HISS run on EuCdSn (P63mc, hexagonal), (10-10) facet, 4.2 Å thick finished: spin polarization around the Fermi energy = 54.71 %, maximum site-projected spin moment = 7.013 μB
MS-B86bl run on YFe4Si2 (P42/mnm, tetragonal), (100) facet, 3.5 Å thick (remark: doubtful) finished: spin polarization around the Fermi energy = -6.13 %
BEEF-vdW run on VSnPt2Se8 (C2/m, monoclinic), 2D sheet, 1L (remark: doubtful: differences from other cells or methods may come from unequal k-meshes, smearings or other settings) finished: spin polarization around the Fermi energy = 80.53 %
r²SCAN+D3(BJ) run on MgV2O4 (I41/amd, tetragonal), point defect Nb_Mg, sublattice concentration 1/4 (remark: not the ground state) finished: spin polarization around the Fermi energy = 98.41 %, net magnetic moment of the simulation cell (spin only) = 19 μB, maximum site-projected spin moment = 1.883 μB
BEEF-vdW run on Zr2Co12P7 (P-6) (remark: doubtful: the average over energy may be far from the value at the Fermi level itself, and can even change the other way) finished: spin polarization around the Fermi energy = -16.61 %
HSE06 run on ζ′-Au5Sn, point defect Co_Sn, sublattice concentration 1/4 finished: spin polarization around the Fermi energy = -0.38 %, net magnetic moment of the simulation cell (spin only) = 2.057 μB, maximum site-projected spin moment = 2.101 μB
PBEsol run on Eu2PI (R-3m, rhombohedral), neutral point defect V_Eu, cell size N_atoms = 28 finished: spin polarization around the Fermi energy = 99.41 %, net magnetic moment of the simulation cell (spin only) = 89 μB, maximum site-projected spin moment = 6.745 μB
r²SCAN run on CoCu6Al (R-3m, rhombohedral), (11-20) facet, 10.1 Å thick (remark: doubtful) finished: spin polarization around the Fermi energy = -14.55 %
PBEsol run on Ti3Pd2 (P4/mmm, tetragonal), (101) facet, 5.6 Å thick finished: spin polarization around the Fermi energy = 5.52 %, maximum site-projected spin moment = 0.895 μB
PBEsol run on AcIrCoO6 (P312), neutral F interstitial, 27-atom cell finished: spin polarization around the Fermi energy = 0.74 %, net magnetic moment of the simulation cell (spin only) = 2.101 μB, maximum site-projected spin moment = 0.371 μB
HISS run on Zr2MnRh (P4/mmm), (110) surface, 9.0 Å film finished: spin polarization around the Fermi energy = -5.15 %, maximum site-projected spin moment = 3.947 μB
PBEsol run on PtNiCu2 (I-4m2), Co substituting for Cu (site 1 of 2), 6.25% Co finished: spin polarization around the Fermi energy = -21.31 %, maximum site-projected spin moment = 1.777 μB
PBEsol run on VRu2Si (P4/mmm, tetragonal), point defect Cr_V, sublattice concentration 1/8 finished: spin polarization around the Fermi energy = 28.31 %, maximum site-projected spin moment = 2.566 μB
vdW-DF-C09 run on KMnTe2 (I-4m2, tetragonal), (100) facet, 6.4 Å thick (remark: doubtful) finished: spin polarization around the Fermi energy = 36.58 %
r²SCAN run on Heusler FeCo2Ge (Fm-3m, cubic), point defect Pd_Co, sublattice concentration 1/16 finished: spin polarization around the Fermi energy = -29.23 %, net magnetic moment of the simulation cell (spin only) = 48.8 μB, maximum site-projected spin moment = 3.193 μB
HSE06 run on Ti2In5 (P4/mbm, tetragonal), point defect Mn_Ti, sublattice concentration 1/8 finished: spin polarization around the Fermi energy = 6.17 %, maximum site-projected spin moment = 4.386 μB
r²SCAN run on SrMoF6 (R-3, rhombohedral) (remark: doubtful: the cell's symmetry or starting geometry may have kept it from a lower structure) finished: spin polarization around the Fermi energy = 100 %
r²SCAN run on CmPd3, (111) film, about 7 Å thick, with Pb for the outermost Cm finished: spin polarization around the Fermi energy = 1.50 %, maximum site-projected spin moment = 6.510 μB
HSE03 run on Gd2Au2Sn (P4/mbm, tetragonal), (100) facet, 3.9 Å thick finished: spin polarization around the Fermi energy = 17.70 %, maximum site-projected spin moment = 7.206 μB
LDA run on tetrataenite (FeNi), (110) facet, 10.5 Å thick (remark: doubtful) finished: spin polarization around the Fermi energy = -52.55 %
r²SCAN run on CoGe (Pnma, orthorhombic), (100) facet, 8.0 Å thick finished: spin polarization around the Fermi energy = -11.99 %, maximum site-projected spin moment = 1.616 μB
PBEsol run on PrAgSb2 (P4/nmm, tetragonal) finished: spin polarization around the Fermi energy = 86.37 %, maximum site-projected spin moment = 1.971 μB; vs lab value: ordered moment = 2.95 μB (for Pr, give or take 0.1, at 1.4 K, by neutron diffraction, on a powder)
r²SCAN run on TaNbCo5Ni (P4/mmm), neutral Co vacancy (next to 8 Co and 4 Nb), 32-atom cell finished: spin polarization around the Fermi energy = -59.96 %, maximum site-projected spin moment = 0.907 μB
PBEsol run on U2MoWB8 (Amm2, orthorhombic) (remark: doubtful) finished: spin polarization around the Fermi energy = 9.80 %, maximum site-projected spin moment = 0.399 μB